Computed values

w-indium mononitride, under biaxial strain of +2.4% in the (0001) plane
functional: DFT (PBE)
mean atomic volume: 17 A^3/atom
experiment: unstrained InN (P63mc): volume = 15.39 Å³/atom (diffraction)

tetragonal Ni2Ho3P6 (I4/mmm)
functional: DFT (PBE)
mean atomic volume: 18 A^3/atom